Computed values

crystal; space group; case; theory; remark; result; measured
trigonal PoBiBr; P3m1, no. 156; -; PET-MAD-S 1.6+D3(BJ) (machine-learned potential); -; bulk modulus B0 25 GPa; -
R-Nb2O5; C2/m; +2% biaxial strain in the (010) plane, other dimensions held; TASK; -; harmonic mean of the directional hole effective masses 2.079 mₑ; -
cubic NiSeTe; P213, no. 198; at 2.5 GPa; PET-OMat-S (machine-learned potential); -; cell volume per atom 19 Å³/atom; -
hexagonal LaF3; P63/mmc, no. 194; -1% uniaxial strain along [0001]; MACE-MPA-0 (machine-learned potential); -; cell volume per atom 14 Å³/atom; unstrained LaF3 (P63/mmc): volume = 13.70 Å³/atom (diffraction)
tetragonal CoNi5; P4/mmm, no. 123; -; PBEsol+SOC; -; "electronic density of states near the Fermi level (within about 0.2 eV) 1.381 states/eV per atom; maximum local spin moment 1.671 μB; highest atom-resolved orbital moment mL in absolute value 0.075 μB"; -
trigonal SnPb2STe2; P-3m1, no. 164; -; GGA-PBEsol; doubtful: the gap is so narrow that the bands may be inverted; harmonic mean of the directional hole effective masses 0.095 mₑ; -
Cs2AuCuTe2; C2/m; -; PET-OMat-S+D3(BJ) (machine-learned potential); -; formation energy per atom -0.6 eV per atom; -
orthorhombic Zr2Al3; Fdd2, no. 43; -1% biaxial strain in the (001) plane; PET-MAD-S 1.6 (machine-learned potential); -; "energy difference ΔE with respect to the unstrained lattice 2.560 meV per atom; mean biaxial stress (tension positive) -2.295 GPa"; -
orthorhombic BaGa2Se4; Cccm, no. 66; -; GGA-PBEsol; -; cell volume per atom 28 Å³/atom; -
rhombohedral Zn7S3SeTe3; R3m, no. 160; -; SevenNet-0 (machine-learned potential); -; formation energy per atom -0.3 eV per atom; -
MnFePd2Ni4; P4/mmm; -; GGA-PBEsol; -; formation energy per atom -0.1 eV per atom; -
trigonal ScSiS3; P-31m, no. 162; -; LDA; -; bulk modulus B0 40 GPa; -
hexagonal Pt2Ge; P63/mmc, no. 194; -; PET-OMat-S (machine-learned potential); -; cell volume per atom 16 Å³/atom; -
orthorhombic SnGe3Se3Te; Amm2, no. 38; +2% biaxial strain in the (100) plane, other dimensions held; GGA-PBEsol; doubtful: the gap is so narrow that the bands may be crossed or inverted; theoretical minimum vertical band gap 0.322 eV; -
tetragonal TiCo2Sn; P4/mmm, no. 123; -; MACE-MPA-0 (machine-learned potential); -; cell volume per atom 14 Å³/atom; TiCo2Sn (Fm-3m): volume = 13.91 Å³/atom (diffraction)
Pt; R-3m; -1% biaxial strain in the (0001) plane; r²SCAN; -; cell volume per atom 15 Å³/atom; unstrained Pt (Fm-3m): volume = 15.08 Å³/atom (diffraction)